Simulation summary

At the rSCAN level, L12 TiPt3 (remark: doubtful) shows an electronic DOS in a window of about ±0.2 eV centered on the Fermi energy of 0.317 states/eV per atom and an average v_F of 2.867 10⁵ m/s.
According to SCAN, δ′-NbN (space group P63/mmc) (ε_biax = -3% in the (10-10) plane, all other strains zero) has an electronic DOS in a window of about ±0.2 eV centered on the Fermi energy of 0.166 states/eV per atom, an average v_F of 5.380 10⁵ m/s, an energy relative to the unstrained structure of 51.39 meV per atom and a mean in-plane stress σ_∥ (positive = tensile) of -28.11 GPa.
At the LDA level, NbSnS4 (space group P2/m) (under 1 GPa pressure) shows an electronic DOS in a window of about ±0.2 eV centered on the Fermi energy of 0.433 states/eV per atom.
According to PBEsol, simple cubic Bi has an electronic DOS in a window of about ±0.2 eV centered on the Fermi energy of 0.579 states/eV per atom.
According to LDA, Ge (space group Ia-3) has an electronic DOS in a window of about ±0.2 eV centered on the Fermi energy of 0.183 states/eV per atom and a total energy with respect to the P63/mmc structure of 104.8 meV per atom.
According to TPSS, WC (space group P63mc) (-2% isotropic strain within the (0001) plane) has an electronic DOS in a window of about ±0.2 eV centered on the Fermi energy of 0.411 states/eV per atom.
At the PBEsol level, bcc Fe shows an electronic DOS in a window of about ±0.2 eV centered on the Fermi energy of 0.919 states/eV per atom, an average v_F of 4.121 10⁵ m/s, a spin polarisation near the Fermi level of 47.15 % and a maximum site-projected spin moment of 2.199 μ_B. Experimentally, Fe (Im-3m) has an ordered moment of 2.2 μB (for Fe, neutron scattering).
According to rVV10, Fe2PdMn (space group P3m1) (+1% biaxial strain in the (0001) plane) (remark: not the ground state; doubtful) has an electronic DOS in a window of about ±0.2 eV centered on the Fermi energy of 1.237 states/eV per atom, an average v_F of 2.540 10⁵ m/s, a spin polarisation near the Fermi level of -19.48 %, a maximum site-projected spin moment of 2.605 μ_B, an energy relative to the unstrained structure of -13.67 meV per atom and a mean in-plane stress σ_∥ (positive = tensile) of 1.532 GPa.
At the r2SCAN level, Zr2CSi (space group Pmmn) shows an electronic DOS in a window of about ±0.2 eV centered on the Fermi energy of 0.233 states/eV per atom.
At the PBEsol level, Ir2Ni2SiGe3 (space group Pm) (at 8 GPa) (remark: doubtful: the k-mesh, or the interpolation on it, may be too coarse) shows an electronic DOS in a window of about ±0.2 eV centered on the Fermi energy of 0.338 states/eV per atom.
At the PBEsol level, ZrTi3N4 (space group R-3m) shows an electronic DOS in a window of about ±0.2 eV centered on the Fermi energy of 0.406 states/eV per atom.
According to LAK, Ac3Si (space group P63/mmc) has an electronic DOS in a window of about ±0.2 eV centered on the Fermi energy of 0.851 states/eV per atom.
According to AM05, a two-dimensional (2D) nanosheet of Sn2S3Se (at the lattice parameters of Mo2S3Se) has an electronic DOS in a window of about ±0.2 eV centered on the Fermi energy of 0.251 states/eV per atom.
At the PBEsol level, a two-dimensional (2D) nanosheet of Ni2PClBr2 shows an electronic DOS in a window of about ±0.2 eV centered on the Fermi energy of 0.409 states/eV per atom, a spin polarisation near the Fermi level of -5.17 % and a maximum site-projected spin moment of 0.750 μ_B.
According to PBEsol, Ni4GeSi3 (space group R3) (+1.2% [11-20]/[0001] shear strain) has an electronic DOS in a window of about ±0.2 eV centered on the Fermi energy of 0.345 states/eV per atom, an energy relative to the unstrained structure of 0.192 meV per atom and a shear stress τ of 0.431 GPa.
According to r2SCAN, Ru2Rh (space group C2/c) (uniaxially strained by -1.2% along [001]) has an electronic DOS in a window of about ±0.2 eV centered on the Fermi energy of 0.849 states/eV per atom, an energy relative to the unstrained structure of 2.705 meV per atom and a stress along the uniaxial loading direction (positive for tension) of -5.026 GPa.
At the PBEsol level, fcc Ru shows an electronic DOS in a window of about ±0.2 eV centered on the Fermi energy of 1.101 states/eV per atom and an average v_F of 6.672 10⁵ m/s.
At the PBEsol level, Cd3PAs (space group P-6m2) shows an electronic DOS in a window of about ±0.2 eV centered on the Fermi energy of 0.097 states/eV per atom.
According to PBE, Ti2CS MAX phase (under 2 GPa pressure) has an electronic DOS in a window of about ±0.2 eV centered on the Fermi energy of 0.263 states/eV per atom.
At the PBE level, TaNbC2 (space group R-3m) (-1% isotropic strain within the (0001) plane) shows an electronic DOS in a window of about ±0.2 eV centered on the Fermi energy of 0.322 states/eV per atom and an average v_F of 7.769 10⁵ m/s.
According to PBE, Ag (space group Im-3m) has an electronic DOS in a window of about ±0.2 eV centered on the Fermi energy of 0.289 states/eV per atom, an average v_F of 13.62 10⁵ m/s, a stiffness matrix element C11 of 83.15 GPa, a stiffness matrix element C12 of 91.93 GPa and a stiffness matrix element C44 of 52.37 GPa.
At the r2SCAN level, HfCu (space group Pm-3m) shows an electronic DOS in a window of about ±0.2 eV centered on the Fermi energy of 1.515 states/eV per atom and an average v_F of 2.539 10⁵ m/s.
According to r2SCAN, La2NiSiS6 (space group P4/mmm) (under 10 GPa pressure) has an electronic DOS in a window of about ±0.2 eV centered on the Fermi energy of 0.221 states/eV per atom.
According to PBEsol, IrPtNi2Si4 (space group Pm) (ε_biax = +2.4% in the (100) plane, all other strains zero) has an electronic DOS in a window of about ±0.2 eV centered on the Fermi energy of 0.329 states/eV per atom, an energy relative to the unstrained structure of 20.06 meV per atom and a mean in-plane stress σ_∥ (positive = tensile) of 9.466 GPa.
According to rev-vdW-DF2, Si4GeSn3 (space group Cmm2) (-0.8% isotropic strain within the (001) plane) has an electronic DOS in a window of about ±0.2 eV centered on the Fermi energy of 0.043 states/eV per atom.
At the PBEsol+SOC level, TiMo (space group Cmmm) (uniaxially strained by -1.6% along [010]) shows an electronic DOS in a window of about ±0.2 eV centered on the Fermi energy of 1.260 states/eV per atom and an average v_F of 4.271 10⁵ m/s.
At the PBE level, NbWO4 (space group Cmmm) (+2.25% uniaxial strain along [001], other dimensions held) shows an electronic DOS in a window of about ±0.2 eV centered on the Fermi energy of 0.524 states/eV per atom, an energy relative to the unstrained structure of 6.532 meV per atom and a stress along the uniaxial loading direction (positive for tension) of 8.279 GPa.
According to PBEsol, Au2AgInSn4 (space group P2/m) has an electronic DOS in a window of about ±0.2 eV centered on the Fermi energy of 0.429 states/eV per atom.
According to PW91, InSbPAs (space group Pmm2) has an electronic DOS in a window of about ±0.2 eV centered on the Fermi energy of 0.278 states/eV per atom.
According to PBE, TaMo2 (space group Fmmm) has an electronic DOS in a window of about ±0.2 eV centered on the Fermi energy of 0.534 states/eV per atom, an average v_F of 7.290 10⁵ m/s, a shear modulus (VRH average) of 98.98 GPa, an isotropic Young's modulus in the Voigt–Reuss–Hill (VRH) scheme of 261.0 GPa, a ħω_p (directional average) of 7.449 eV and a bulk resistivity × MFP, directional mean of 7.583 10⁻¹⁶ Ω m².
At the SCAN level, rock-salt NbC (space group Fm-3m) shows an electronic DOS in a window of about ±0.2 eV centered on the Fermi energy of 0.351 states/eV per atom and an average v_F of 8.508 10⁵ m/s.
According to LDA, NiPb3P4 (space group I-42m) (-1% isotropic strain within the (100) plane) has an electronic DOS in a window of about ±0.2 eV centered on the Fermi energy of 0.177 states/eV per atom, an energy relative to the unstrained structure of 1.217 meV per atom and a mean in-plane stress σ_∥ (positive = tensile) of -0.852 GPa.